Relaxed structures from a DFT study of Sr on Mo's site in MoTe2 (P63/mmc)

They can include metastable forms and reference structures, such as a clean host or a free molecule. Learned potentials proposed many of the starting structures, and made any amorphous part.

A periodic cell (Mo17SrTe36, charge -3, net moment 1 μB), relaxed in DD-RSH-CAM:
54
Lattice="10.6266 0 0 5.3133 9.2029 0 0 0 14.1809" pbc="T T T"
Te 1.99 0.887 1.603
Te 8.67 0.917 1.585
Te 10.619 4.36 1.607
Te 5.339 0.99 1.677
Te 8.891 7.187 1.705
Te 12.383 7.207 1.685
Te 7.115 4.074 1.82
Te 5.315 7.19 1.82
Te 3.473 4.05 1.863
Mo 3.666 1.881 3.543
Mo 6.978 1.948 3.539
Sr 10.633 2.053 3.541
Mo 5.313 5.112 3.542
Mo 8.869 5.257 3.541
Mo 12.321 5.299 3.542
Mo 7.208 8.121 3.543
Mo 14.043 8.137 3.545
Mo 10.652 8.203 3.542
Te 3.474 4.05 5.221
Te 7.116 4.073 5.26
Te 5.316 7.188 5.269
Te 5.342 0.989 5.406
Te 8.892 7.184 5.379
Te 12.382 7.203 5.401
Te 1.992 0.887 5.479
Te 8.671 0.916 5.499
Te 10.618 4.357 5.479
Te 5.31 5.111 8.839
Te 14.172 8.181 8.85
Te 3.546 2.047 8.854
Te 7.083 2.047 8.855
Te 10.629 2.047 8.853
Te 8.848 5.112 8.852
Te 12.401 5.114 8.851
Te 7.08 8.175 8.853
Te 10.622 8.18 8.853
Mo 1.78 1.022 10.632
Mo 5.318 1.026 10.634
Mo 8.86 1.027 10.632
Mo 3.552 4.097 10.632
Mo 7.077 4.098 10.632
Mo 10.629 4.102 10.633
Mo 5.315 7.15 10.632
Mo 8.854 7.159 10.632
Mo 12.402 7.162 10.63
Te 3.545 2.047 12.414
Te 7.086 2.046 12.414
Te 10.629 2.047 12.411
Te 5.311 5.11 12.425
Te 8.847 5.112 12.411
Te 12.402 5.115 12.41
Te 7.08 8.174 12.412
Te 10.625 8.176 12.411
Te 14.17 8.178 12.409

A periodic cell (Mo17SrTe36, net moment 2 μB), relaxed in DD-RSH-CAM:
54
Lattice="10.6266 0 0 5.3133 9.2029 0 0 0 14.1809" pbc="T T T"
Te 2.047 0.856 1.613
Te 8.626 0.89 1.633
Te 5.337 0.993 1.649
Te 10.625 4.441 1.639
Te 8.919 7.194 1.698
Te 12.376 7.211 1.651
Te 3.462 4.046 1.83
Te 7.099 4.07 1.828
Te 5.294 7.181 1.836
Mo 6.927 1.946 3.548
Sr 10.658 2.062 3.514
Mo 7.218 8.093 3.539
Mo 10.666 8.209 3.55
Mo 3.723 1.923 3.555
Mo 5.272 5.081 3.553
Mo 8.839 5.262 3.559
Mo 12.387 5.328 3.555
Mo 13.992 8.098 3.554
Te 3.468 4.045 5.279
Te 7.096 4.065 5.276
Te 5.302 7.186 5.264
Te 2.036 0.867 5.445
Te 8.654 0.904 5.443
Te 8.917 7.194 5.402
Te 5.353 0.987 5.453
Te 10.625 4.389 5.464
Te 12.374 7.202 5.452
Te 10.626 2.045 8.848
Te 5.309 5.112 8.839
Te 3.542 2.046 8.855
Te 7.084 2.049 8.856
Te 8.846 5.113 8.855
Te 12.398 5.114 8.854
Te 7.078 8.177 8.854
Te 10.624 8.182 8.858
Te 14.173 8.181 8.851
Mo 1.773 1.026 10.629
Mo 5.319 1.029 10.629
Mo 8.863 1.028 10.627
Mo 3.552 4.097 10.625
Mo 7.076 4.099 10.627
Mo 10.629 4.093 10.625
Mo 5.316 7.148 10.625
Mo 8.855 7.161 10.627
Mo 12.405 7.163 10.624
Te 3.543 2.046 12.398
Te 7.086 2.048 12.402
Te 10.626 2.045 12.406
Te 5.31 5.109 12.413
Te 8.848 5.109 12.398
Te 12.401 5.112 12.396
Te 7.078 8.171 12.399
Te 10.627 8.177 12.397
Te 14.173 8.176 12.397

A periodic cell (Mo17SrTe36, charge -1, net moment 3 μB), relaxed in DD-RSH-CAM:
54
Lattice="10.6266 0 0 5.3133 9.2029 0 0 0 14.1809" pbc="T T T"
Te 2.001 0.879 1.617
Te 8.646 0.903 1.609
Te 10.618 4.378 1.624
Te 5.324 0.996 1.698
Te 8.895 7.186 1.702
Te 12.381 7.192 1.696
Te 3.495 4.064 1.822
Te 7.112 4.077 1.811
Te 5.312 7.193 1.818
Mo 3.645 1.941 3.543
Mo 6.985 1.965 3.538
Sr 10.632 2.05 3.541
Mo 5.306 5.108 3.543
Mo 8.862 5.252 3.542
Mo 12.363 5.257 3.542
Mo 7.21 8.118 3.543
Mo 14.045 8.133 3.547
Mo 10.641 8.189 3.543
Te 3.496 4.064 5.263
Te 7.112 4.074 5.27
Te 5.315 7.191 5.272
Te 5.332 0.995 5.386
Te 8.897 7.181 5.384
Te 12.378 7.184 5.391
Te 2.005 0.877 5.463
Te 8.649 0.901 5.475
Te 10.618 4.369 5.465
Te 5.311 5.112 8.846
Te 3.544 2.046 8.857
Te 7.082 2.047 8.859
Te 10.628 2.045 8.854
Te 8.85 5.113 8.856
Te 12.4 5.114 8.855
Te 7.082 8.176 8.858
Te 10.624 8.18 8.856
Te 14.17 8.179 8.857
Mo 1.777 1.025 10.632
Mo 5.317 1.025 10.632
Mo 8.861 1.028 10.632
Mo 3.551 4.097 10.631
Mo 7.08 4.098 10.632
Mo 10.63 4.097 10.631
Mo 5.316 7.152 10.631
Mo 8.858 7.161 10.632
Mo 12.401 7.162 10.631
Te 3.544 2.046 12.408
Te 7.083 2.046 12.407
Te 10.627 2.046 12.409
Te 5.311 5.111 12.417
Te 8.85 5.113 12.405
Te 12.4 5.114 12.406
Te 7.081 8.175 12.407
Te 10.625 8.179 12.408
Te 14.17 8.177 12.405

A periodic cell (Mo17SrTe36, charge +1, net moment 1 μB), relaxed in DD-RSH-CAM:
54
Lattice="10.6266 0 0 5.3133 9.2029 0 0 0 14.1809" pbc="T T T"
Te 2.084 0.819 1.635
Te 8.615 0.882 1.613
Te 10.608 4.48 1.649
Te 5.356 0.993 1.669
Te 8.927 7.198 1.694
Te 12.383 7.216 1.667
Te 7.085 4.07 1.842
Te 3.44 4.032 1.852
Te 5.293 7.171 1.856
Sr 10.649 2.058 3.466
Mo 3.731 1.907 3.578
Mo 6.945 1.951 3.571
Mo 5.259 5.072 3.573
Mo 8.824 5.265 3.572
Mo 12.375 5.345 3.58
Mo 7.219 8.079 3.567
Mo 14.001 8.111 3.569
Mo 10.67 8.209 3.564
Te 3.453 4.038 5.298
Te 7.088 4.068 5.301
Te 5.297 7.177 5.285
Te 2.012 0.873 5.436
Te 10.616 4.379 5.443
Te 8.92 7.193 5.433
Te 8.686 0.925 5.452
Te 5.365 0.989 5.467
Te 12.384 7.224 5.471
Te 3.541 2.043 8.844
Te 7.084 2.048 8.846
Te 10.626 2.045 8.839
Te 5.307 5.111 8.831
Te 8.85 5.113 8.845
Te 12.393 5.114 8.843
Te 7.079 8.179 8.845
Te 10.625 8.183 8.85
Te 14.174 8.182 8.842
Mo 1.774 1.026 10.616
Mo 5.319 1.03 10.616
Mo 8.864 1.029 10.616
Mo 3.55 4.096 10.611
Mo 7.078 4.099 10.612
Mo 10.629 4.093 10.615
Mo 5.316 7.149 10.613
Mo 8.857 7.161 10.615
Mo 12.406 7.163 10.612
Te 3.543 2.045 12.386
Te 10.627 2.045 12.395
Te 7.086 2.05 12.388
Te 5.309 5.108 12.396
Te 8.848 5.109 12.384
Te 12.401 5.112 12.384
Te 7.079 8.173 12.385
Te 10.628 8.178 12.384
Te 14.173 8.175 12.384

A periodic cell (Mo17SrTe36, net moment 2 μB), relaxed in HSE06 with forces of up to 0.21 eV/Å left:
54
Lattice="10.6266 0 0 5.3133 9.2029 0 0 0 14.1809" pbc="T T T"
Te 2.028 0.869 1.636
Te 8.629 0.893 1.616
Te 5.342 0.997 1.669
Te 10.625 4.419 1.66
Te 8.905 7.187 1.713
Te 12.386 7.216 1.667
Te 3.459 4.045 1.826
Te 7.098 4.074 1.821
Te 5.298 7.18 1.831
Mo 6.954 1.95 3.545
Sr 10.62 2.042 3.518
Mo 7.214 8.101 3.542
Mo 10.668 8.208 3.548
Mo 3.724 1.921 3.553
Mo 5.27 5.084 3.55
Mo 8.844 5.251 3.557
Mo 12.383 5.334 3.552
Mo 14.008 8.116 3.554
Te 3.464 4.044 5.277
Te 7.093 4.07 5.279
Te 5.306 7.186 5.269
Te 2.024 0.874 5.423
Te 5.361 0.991 5.428
Te 10.624 4.37 5.442
Te 8.905 7.183 5.383
Te 12.382 7.201 5.432
Te 8.654 0.902 5.462
Te 5.31 5.111 8.845
Te 3.545 2.045 8.86
Te 7.085 2.048 8.861
Te 10.629 2.045 8.853
Te 8.849 5.113 8.858
Te 12.402 5.116 8.859
Te 7.081 8.176 8.861
Te 10.626 8.181 8.862
Te 14.172 8.18 8.859
Mo 1.775 1.025 10.63
Mo 5.318 1.027 10.627
Mo 8.864 1.029 10.628
Mo 3.552 4.097 10.627
Mo 7.077 4.098 10.628
Mo 10.629 4.095 10.627
Mo 5.315 7.15 10.627
Mo 8.856 7.16 10.628
Mo 12.402 7.163 10.629
Te 3.547 2.048 12.396
Te 7.085 2.049 12.396
Te 10.628 2.047 12.403
Te 5.31 5.111 12.409
Te 8.85 5.112 12.394
Te 12.401 5.115 12.395
Te 7.08 8.174 12.397
Te 10.626 8.18 12.395
Te 14.172 8.178 12.395

A periodic cell (Mo17SrTe36), relaxed in DD-RSH-CAM:
54
Lattice="10.6266 0 0 5.3133 9.2029 0 0 0 14.1809" pbc="T T T"
Te 2.035 0.857 1.629
Te 8.618 0.886 1.617
Te 10.616 4.412 1.642
Te 5.328 0.996 1.678
Te 8.912 7.189 1.674
Te 12.372 7.193 1.68
Te 3.479 4.056 1.839
Te 7.115 4.077 1.821
Te 5.311 7.192 1.83
Sr 10.631 2.042 3.509
Mo 7.25 8.081 3.546
Mo 3.693 1.917 3.56
Mo 6.95 1.955 3.554
Mo 5.303 5.098 3.554
Mo 8.845 5.298 3.554
Mo 12.36 5.304 3.558
Mo 14.012 8.111 3.554
Mo 10.638 8.194 3.554
Te 3.484 4.057 5.274
Te 7.114 4.077 5.286
Te 5.316 7.194 5.274
Te 2.01 0.871 5.442
Te 5.337 0.993 5.431
Te 10.613 4.376 5.444
Te 8.908 7.191 5.434
Te 12.374 7.193 5.43
Te 8.653 0.904 5.461
Te 10.628 2.045 8.848
Te 5.31 5.111 8.839
Te 12.4 5.114 8.85
Te 3.544 2.046 8.852
Te 7.083 2.048 8.854
Te 8.85 5.113 8.852
Te 7.081 8.177 8.855
Te 10.626 8.182 8.856
Te 14.171 8.179 8.852
Mo 1.776 1.026 10.627
Mo 5.317 1.028 10.625
Mo 8.861 1.027 10.626
Mo 3.551 4.096 10.623
Mo 7.079 4.098 10.624
Mo 10.63 4.096 10.624
Mo 5.315 7.152 10.624
Mo 8.857 7.161 10.625
Mo 12.403 7.161 10.625
Te 3.545 2.048 12.398
Te 7.083 2.049 12.398
Te 10.627 2.046 12.403
Te 5.31 5.111 12.408
Te 8.849 5.112 12.395
Te 12.402 5.114 12.397
Te 7.08 8.174 12.399
Te 10.627 8.18 12.396
Te 14.171 8.176 12.396

A periodic cell (Mo17SrTe36, charge +1, atomic moments summing to 0.8 μB), relaxed in HSE06 with forces of up to 0.19 eV/Å left:
54
Lattice="10.6266 0 0 5.3133 9.2029 0 0 0 14.1809" pbc="T T T"
Te 2.073 0.827 1.644
Te 8.586 0.862 1.634
Te 5.333 0.994 1.679
Te 10.608 4.464 1.657
Te 8.929 7.196 1.677
Te 12.371 7.195 1.682
Te 7.107 4.072 1.844
Te 3.467 4.049 1.862
Te 5.306 7.187 1.859
Sr 10.632 2.045 3.473
Mo 3.728 1.921 3.574
Mo 6.929 1.955 3.569
Mo 5.293 5.087 3.57
Mo 8.823 5.309 3.565
Mo 12.377 5.328 3.575
Mo 7.26 8.062 3.555
Mo 13.995 8.096 3.569
Mo 10.648 8.197 3.564
Te 3.474 4.053 5.281
Te 7.109 4.074 5.291
Te 5.312 7.196 5.269
Te 2.017 0.861 5.418
Te 8.656 0.905 5.433
Te 10.605 4.387 5.429
Te 8.924 7.199 5.449
Te 5.341 0.99 5.453
Te 12.371 7.2 5.455
Te 10.626 2.045 8.848
Te 5.309 5.112 8.841
Te 3.54 2.046 8.854
Te 7.084 2.049 8.855
Te 8.85 5.114 8.857
Te 12.395 5.113 8.853
Te 7.079 8.181 8.856
Te 10.626 8.186 8.858
Te 14.173 8.183 8.85
Mo 1.774 1.028 10.62
Mo 5.318 1.031 10.619
Mo 8.862 1.028 10.618
Mo 3.551 4.096 10.614
Mo 7.079 4.098 10.615
Mo 10.631 4.091 10.617
Mo 5.317 7.15 10.615
Mo 8.858 7.163 10.617
Mo 12.406 7.163 10.613
Te 3.543 2.046 12.383
Te 7.086 2.048 12.384
Te 10.626 2.044 12.391
Te 5.311 5.108 12.391
Te 8.849 5.109 12.38
Te 12.402 5.111 12.379
Te 7.08 8.173 12.381
Te 10.63 8.178 12.38
Te 14.173 8.175 12.38

A periodic cell (Mo17SrTe36), relaxed in HSE06 with forces of up to 0.12 eV/Å left:
54
Lattice="10.6266 0 0 5.3133 9.2029 0 0 0 14.1809" pbc="T T T"
Te 2.075 0.834 1.64
Te 10.618 4.453 1.633
Te 8.583 0.869 1.66
Te 5.329 0.994 1.672
Te 8.925 7.188 1.695
Te 12.367 7.19 1.68
Te 7.117 4.067 1.848
Te 3.472 4.052 1.851
Te 5.304 7.2 1.858
Sr 10.659 2.075 3.474
Mo 3.738 1.936 3.566
Mo 6.905 1.953 3.573
Mo 5.293 5.09 3.568
Mo 8.827 5.311 3.565
Mo 12.395 5.327 3.566
Mo 7.264 8.06 3.555
Mo 13.985 8.089 3.566
Mo 10.652 8.2 3.561
Te 3.47 4.051 5.279
Te 7.119 4.069 5.286
Te 5.311 7.206 5.269
Te 2.019 0.863 5.415
Te 8.643 0.903 5.401
Te 10.613 4.386 5.439
Te 8.921 7.191 5.433
Te 5.322 0.986 5.458
Te 12.364 7.186 5.45
Te 5.31 5.112 8.843
Te 3.543 2.046 8.856
Te 7.082 2.045 8.854
Te 10.627 2.045 8.851
Te 8.85 5.112 8.854
Te 12.399 5.111 8.854
Te 7.081 8.178 8.855
Te 10.626 8.182 8.856
Te 14.168 8.18 8.852
Mo 1.775 1.026 10.623
Mo 5.317 1.028 10.621
Mo 8.861 1.027 10.62
Mo 3.551 4.096 10.619
Mo 7.08 4.096 10.618
Mo 10.63 4.095 10.62
Mo 5.315 7.153 10.617
Mo 8.856 7.16 10.619
Mo 12.402 7.16 10.619
Te 3.544 2.048 12.387
Te 7.083 2.048 12.386
Te 10.625 2.045 12.393
Te 5.312 5.111 12.395
Te 8.847 5.112 12.383
Te 12.403 5.112 12.384
Te 7.08 8.172 12.386
Te 10.626 8.177 12.385
Te 14.169 8.175 12.384

A periodic cell (Mo17SrTe36, charge -1, atomic moments summing to 0.9 μB), relaxed in HSE06:
54
Lattice="10.6266 0 0 5.3133 9.2029 0 0 0 14.1809" pbc="T T T"
Te 2.03 0.871 1.62
Te 8.637 0.897 1.637
Te 10.629 4.399 1.625
Te 5.338 0.994 1.665
Te 8.904 7.186 1.726
Te 12.378 7.2 1.666
Te 3.471 4.051 1.821
Te 7.102 4.069 1.823
Te 5.3 7.187 1.828
Mo 3.709 1.935 3.541
Mo 6.944 1.947 3.541
Sr 10.661 2.064 3.54
Mo 5.274 5.088 3.541
Mo 8.853 5.249 3.542
Mo 12.389 5.313 3.542
Mo 7.205 8.11 3.541
Mo 14.005 8.108 3.541
Mo 10.67 8.209 3.542
Te 3.471 4.051 5.261
Te 7.101 4.067 5.259
Te 5.3 7.187 5.256
Te 8.638 0.897 5.444
Te 5.34 0.992 5.417
Te 8.904 7.185 5.357
Te 12.379 7.199 5.418
Te 2.03 0.872 5.459
Te 10.629 4.395 5.46
Te 3.545 2.047 8.866
Te 7.082 2.046 8.865
Te 10.627 2.045 8.862
Te 5.311 5.112 8.855
Te 8.848 5.112 8.863
Te 12.401 5.113 8.864
Te 7.08 8.175 8.864
Te 10.623 8.18 8.864
Te 14.17 8.18 8.863
Mo 1.776 1.024 10.633
Mo 5.317 1.026 10.634
Mo 8.861 1.027 10.633
Mo 3.551 4.096 10.633
Mo 7.08 4.096 10.633
Mo 10.629 4.097 10.632
Mo 5.315 7.153 10.633
Mo 8.855 7.159 10.632
Mo 12.401 7.162 10.631
Te 3.543 2.047 12.402
Te 7.084 2.046 12.402
Te 10.627 2.046 12.404
Te 5.312 5.111 12.41
Te 8.849 5.112 12.401
Te 12.401 5.114 12.4
Te 7.08 8.175 12.402
Te 10.624 8.177 12.401
Te 14.169 8.178 12.401

A periodic cell (Mo17SrTe36, charge -2, atomic moments summing to 1.8 μB), relaxed in HSE06:
54
Lattice="10.6266 0 0 5.3133 9.2029 0 0 0 14.1809" pbc="T T T"
Te 2.013 0.879 1.618
Te 8.654 0.904 1.648
Te 10.619 4.386 1.611
Te 5.336 0.988 1.688
Te 8.891 7.18 1.709
Te 12.377 7.196 1.694
Te 7.108 4.069 1.816
Te 5.307 7.189 1.817
Te 3.482 4.055 1.857
Mo 3.68 1.901 3.542
Mo 6.974 1.969 3.542
Sr 10.665 2.088 3.541
Mo 5.316 5.115 3.542
Mo 8.842 5.258 3.542
Mo 12.343 5.3 3.542
Mo 7.206 8.104 3.541
Mo 14.051 8.125 3.542
Mo 10.642 8.192 3.541
Te 3.481 4.055 5.226
Te 7.108 4.068 5.266
Te 5.308 7.189 5.267
Te 8.655 0.903 5.434
Te 5.336 0.986 5.395
Te 8.89 7.179 5.373
Te 12.377 7.194 5.389
Te 2.013 0.878 5.463
Te 10.619 4.383 5.474
Te 3.545 2.047 8.862
Te 7.082 2.046 8.863
Te 10.627 2.045 8.861
Te 5.311 5.112 8.853
Te 8.849 5.111 8.861
Te 12.401 5.113 8.86
Te 7.08 8.176 8.862
Te 10.623 8.18 8.861
Te 14.168 8.18 8.861
Mo 1.778 1.024 10.633
Mo 5.316 1.026 10.634
Mo 8.859 1.026 10.632
Mo 3.55 4.096 10.633
Mo 7.08 4.096 10.633
Mo 10.63 4.098 10.632
Mo 5.315 7.154 10.632
Mo 8.855 7.159 10.632
Mo 12.401 7.16 10.631
Te 3.543 2.046 12.405
Te 7.084 2.045 12.405
Te 10.627 2.045 12.405
Te 5.311 5.111 12.412
Te 8.849 5.112 12.403
Te 12.401 5.113 12.403
Te 7.081 8.175 12.404
Te 10.624 8.176 12.404
Te 14.168 8.177 12.403

A periodic cell (Mo17SrTe36, charge -3, atomic moments summing to 0.9 μB), relaxed in HSE06:
54
Lattice="10.6266 0 0 5.3133 9.2029 0 0 0 14.1809" pbc="T T T"
Te 1.996 0.886 1.616
Te 8.662 0.911 1.598
Te 10.621 4.366 1.617
Te 5.34 0.99 1.685
Te 8.89 7.187 1.718
Te 12.383 7.208 1.693
Te 7.113 4.075 1.824
Te 5.315 7.185 1.823
Te 3.474 4.051 1.863
Mo 3.671 1.888 3.542
Mo 6.974 1.954 3.539
Sr 10.627 2.051 3.541
Mo 5.309 5.108 3.542
Mo 8.865 5.253 3.54
Mo 12.328 5.301 3.541
Mo 7.199 8.119 3.542
Mo 14.049 8.129 3.544
Mo 10.653 8.205 3.542
Te 3.474 4.051 5.219
Te 7.115 4.073 5.254
Te 5.315 7.184 5.263
Te 5.344 0.989 5.397
Te 8.891 7.184 5.364
Te 12.382 7.204 5.391
Te 1.997 0.886 5.465
Te 8.664 0.911 5.484
Te 10.62 4.364 5.467
Te 5.311 5.112 8.848
Te 3.546 2.047 8.86
Te 7.083 2.047 8.861
Te 10.629 2.048 8.859
Te 8.849 5.112 8.859
Te 12.401 5.114 8.857
Te 7.08 8.175 8.859
Te 10.623 8.18 8.859
Te 14.171 8.181 8.857
Mo 1.779 1.023 10.632
Mo 5.318 1.026 10.634
Mo 8.86 1.027 10.633
Mo 3.551 4.096 10.632
Mo 7.079 4.097 10.633
Mo 10.63 4.101 10.633
Mo 5.315 7.152 10.632
Mo 8.854 7.159 10.633
Mo 12.402 7.162 10.631
Te 3.545 2.046 12.408
Te 7.086 2.046 12.408
Te 10.629 2.047 12.406
Te 5.311 5.111 12.416
Te 8.848 5.112 12.406
Te 12.402 5.115 12.406
Te 7.08 8.175 12.407
Te 10.625 8.177 12.406
Te 14.17 8.179 12.405

A periodic cell (Mo17SrTe36, charge -4), relaxed in HSE06:
54
Lattice="10.6266 0 0 5.3133 9.2029 0 0 0 14.1809" pbc="T T T"
Te 1.98 0.883 1.613
Te 8.651 0.891 1.612
Te 10.624 4.327 1.617
Te 5.322 0.987 1.725
Te 12.384 7.167 1.733
Te 3.499 4.05 1.843
Te 7.108 4.063 1.82
Te 5.312 7.171 1.822
Te 8.874 7.159 1.762
Mo 3.629 1.932 3.546
Mo 6.991 1.972 3.541
Sr 10.622 2.026 3.545
Mo 5.312 5.099 3.545
Mo 8.867 5.187 3.545
Mo 12.355 5.22 3.544
Mo 7.161 8.129 3.546
Mo 14.077 8.113 3.549
Mo 10.639 8.177 3.545
Te 3.5 4.052 5.247
Te 7.109 4.061 5.264
Te 5.312 7.168 5.274
Te 8.875 7.158 5.328
Te 5.326 0.986 5.363
Te 12.383 7.164 5.359
Te 1.983 0.882 5.476
Te 8.652 0.89 5.478
Te 10.623 4.323 5.474
Te 5.311 5.099 8.847
Te 3.544 2.032 8.859
Te 7.081 2.031 8.861
Te 10.627 2.034 8.86
Te 8.85 5.099 8.858
Te 12.399 5.099 8.857
Te 7.079 8.16 8.858
Te 10.622 8.166 8.858
Te 14.169 8.166 8.857
Mo 1.778 1.008 10.634
Mo 5.315 1.012 10.638
Mo 8.858 1.012 10.636
Mo 3.551 4.082 10.636
Mo 7.078 4.083 10.636
Mo 10.628 4.087 10.638
Mo 5.314 7.136 10.636
Mo 8.853 7.144 10.636
Mo 12.4 7.145 10.634
Te 3.542 2.032 12.415
Te 7.084 2.031 12.415
Te 10.628 2.032 12.412
Te 5.313 5.097 12.425
Te 8.847 5.099 12.414
Te 12.401 5.101 12.412
Te 7.08 8.162 12.413
Te 10.623 8.162 12.414
Te 14.168 8.164 12.411

A periodic cell (Mo17SrTe36, atomic moments summing to 1.7 μB), relaxed in HSE06 with forces of up to 0.15 eV/Å left:
54
Lattice="10.6266 0 0 5.3133 9.2029 0 0 0 14.1809" pbc="T T T"
Te 2.045 0.862 1.628
Te 8.619 0.887 1.618
Te 5.343 0.997 1.667
Te 10.627 4.432 1.651
Te 8.909 7.189 1.718
Te 12.384 7.216 1.668
Te 3.458 4.045 1.831
Te 7.097 4.071 1.826
Te 5.295 7.18 1.838
Mo 6.946 1.948 3.546
Sr 10.632 2.048 3.508
Mo 7.215 8.101 3.542
Mo 10.67 8.21 3.549
Mo 3.725 1.919 3.554
Mo 5.27 5.081 3.552
Mo 8.845 5.252 3.555
Mo 12.382 5.334 3.554
Mo 14.001 8.112 3.556
Te 3.461 4.043 5.273
Te 7.095 4.068 5.275
Te 5.303 7.186 5.264
Te 2.03 0.871 5.424
Te 5.36 0.991 5.431
Te 10.625 4.381 5.446
Te 8.908 7.185 5.381
Te 12.381 7.204 5.436
Te 8.65 0.901 5.457
Te 3.545 2.044 8.861
Te 7.084 2.048 8.863
Te 10.628 2.045 8.858
Te 5.31 5.111 8.851
Te 8.849 5.112 8.861
Te 12.4 5.115 8.861
Te 7.081 8.177 8.863
Te 10.625 8.18 8.863
Te 14.171 8.18 8.861
Mo 1.775 1.025 10.63
Mo 5.319 1.027 10.627
Mo 8.864 1.029 10.629
Mo 3.551 4.096 10.626
Mo 7.079 4.098 10.627
Mo 10.629 4.095 10.627
Mo 5.315 7.152 10.626
Mo 8.856 7.16 10.628
Mo 12.402 7.162 10.628
Te 3.546 2.047 12.394
Te 7.084 2.048 12.394
Te 10.627 2.046 12.4
Te 5.31 5.111 12.403
Te 8.849 5.113 12.393
Te 12.401 5.115 12.393
Te 7.079 8.174 12.395
Te 10.626 8.18 12.393
Te 14.171 8.178 12.393

A periodic cell (Mo17SrTe36, charge -1, atomic moments summing to 2.6 μB), relaxed in HSE06:
54
Lattice="10.6266 0 0 5.3133 9.2029 0 0 0 14.1809" pbc="T T T"
Te 2.007 0.877 1.626
Te 8.639 0.9 1.618
Te 10.619 4.382 1.631
Te 5.324 0.994 1.708
Te 8.894 7.186 1.71
Te 12.38 7.191 1.706
Te 3.498 4.066 1.824
Te 7.111 4.078 1.814
Te 5.313 7.192 1.821
Mo 3.646 1.946 3.543
Mo 6.983 1.968 3.537
Sr 10.63 2.049 3.54
Mo 5.305 5.107 3.542
Mo 8.861 5.251 3.541
Mo 12.367 5.255 3.541
Mo 7.209 8.118 3.543
Mo 14.047 8.13 3.546
Mo 10.641 8.188 3.542
Te 3.498 4.065 5.26
Te 7.112 4.075 5.266
Te 5.315 7.19 5.267
Te 5.332 0.994 5.373
Te 8.897 7.181 5.373
Te 12.377 7.184 5.379
Te 2.01 0.874 5.455
Te 8.642 0.897 5.463
Te 10.619 4.374 5.455
Te 3.544 2.046 8.864
Te 7.082 2.047 8.865
Te 10.628 2.046 8.861
Te 5.311 5.112 8.856
Te 8.85 5.113 8.863
Te 12.4 5.114 8.863
Te 7.082 8.177 8.864
Te 10.625 8.18 8.862
Te 14.169 8.179 8.864
Mo 1.777 1.025 10.633
Mo 5.317 1.025 10.632
Mo 8.861 1.028 10.632
Mo 3.55 4.096 10.632
Mo 7.081 4.097 10.632
Mo 10.63 4.097 10.632
Mo 5.316 7.154 10.632
Mo 8.858 7.161 10.632
Mo 12.401 7.162 10.632
Te 3.545 2.046 12.402
Te 7.083 2.046 12.402
Te 10.627 2.046 12.403
Te 5.311 5.111 12.409
Te 8.851 5.113 12.4
Te 12.4 5.114 12.401
Te 7.082 8.176 12.401
Te 10.625 8.179 12.402
Te 14.169 8.178 12.4

A periodic cell (Mo17SrTe36, charge +1, atomic moments summing to 2.5 μB), relaxed in HSE06:
54
Lattice="10.6266 0 0 5.3133 9.2029 0 0 0 14.1809" pbc="T T T"
Te 2.088 0.815 1.645
Te 8.608 0.876 1.62
Te 5.357 0.992 1.679
Te 10.607 4.488 1.661
Te 8.925 7.197 1.701
Te 12.383 7.217 1.676
Te 7.084 4.071 1.844
Te 3.443 4.034 1.855
Te 5.294 7.17 1.857
Sr 10.646 2.055 3.462
Mo 3.73 1.908 3.575
Mo 6.945 1.955 3.568
Mo 5.262 5.073 3.57
Mo 8.82 5.265 3.571
Mo 12.377 5.345 3.578
Mo 7.218 8.076 3.565
Mo 14.005 8.108 3.568
Mo 10.669 8.207 3.562
Te 3.456 4.04 5.289
Te 7.086 4.071 5.295
Te 5.298 7.176 5.28
Te 2.017 0.871 5.42
Te 8.68 0.92 5.44
Te 10.617 4.383 5.426
Te 8.918 7.193 5.421
Te 5.365 0.988 5.452
Te 12.384 7.225 5.458
Te 10.626 2.045 8.849
Te 5.308 5.111 8.841
Te 3.541 2.043 8.854
Te 7.084 2.048 8.855
Te 8.851 5.113 8.855
Te 12.393 5.114 8.852
Te 7.08 8.179 8.854
Te 10.625 8.183 8.857
Te 14.173 8.182 8.852
Mo 1.774 1.026 10.618
Mo 5.319 1.029 10.618
Mo 8.863 1.029 10.618
Mo 3.549 4.096 10.613
Mo 7.079 4.098 10.614
Mo 10.629 4.093 10.617
Mo 5.316 7.151 10.615
Mo 8.857 7.162 10.617
Mo 12.405 7.163 10.614
Te 3.543 2.045 12.382
Te 7.086 2.05 12.383
Te 10.627 2.045 12.39
Te 5.309 5.108 12.389
Te 8.849 5.11 12.38
Te 12.401 5.113 12.38
Te 7.08 8.174 12.381
Te 10.628 8.178 12.381
Te 14.173 8.176 12.38

A periodic cell (Mo17SrTe36, charge +1, atomic moments summing to 0.9 μB), relaxed in DD-RSH-CAM with forces of up to 0.16 eV/Å left:
54
Lattice="10.6266 0 0 5.3133 9.2029 0 0 0 14.1809" pbc="T T T"
Te 2.067 0.833 1.635
Te 8.592 0.867 1.619
Te 10.609 4.455 1.65
Te 5.332 0.998 1.673
Te 8.927 7.196 1.669
Te 12.373 7.194 1.676
Te 7.103 4.076 1.837
Te 3.468 4.051 1.853
Te 5.306 7.184 1.856
Sr 10.626 2.041 3.473
Mo 3.721 1.924 3.574
Mo 6.937 1.956 3.57
Mo 5.289 5.084 3.571
Mo 8.829 5.301 3.565
Mo 12.373 5.319 3.575
Mo 7.259 8.069 3.556
Mo 13.995 8.101 3.569
Mo 10.647 8.199 3.562
Te 3.474 4.054 5.29
Te 7.109 4.076 5.298
Te 5.313 7.193 5.275
Te 2.009 0.866 5.427
Te 10.607 4.377 5.436
Te 8.663 0.908 5.45
Te 5.341 0.993 5.458
Te 8.924 7.196 5.456
Te 12.373 7.197 5.459
Te 3.54 2.047 8.849
Te 7.084 2.05 8.85
Te 10.627 2.045 8.842
Te 5.309 5.112 8.835
Te 12.395 5.113 8.847
Te 14.174 8.183 8.845
Te 8.849 5.113 8.852
Te 7.078 8.18 8.851
Te 10.627 8.187 8.855
Mo 1.774 1.028 10.62
Mo 5.319 1.032 10.619
Mo 8.863 1.029 10.618
Mo 3.552 4.097 10.614
Mo 7.078 4.099 10.616
Mo 10.631 4.092 10.617
Mo 5.317 7.149 10.615
Mo 8.858 7.163 10.617
Mo 12.408 7.163 10.614
Te 3.543 2.046 12.387
Te 7.087 2.049 12.389
Te 10.627 2.044 12.396
Te 5.311 5.108 12.398
Te 8.849 5.109 12.383
Te 12.403 5.111 12.383
Te 7.08 8.172 12.385
Te 10.63 8.179 12.383
Te 14.174 8.175 12.384
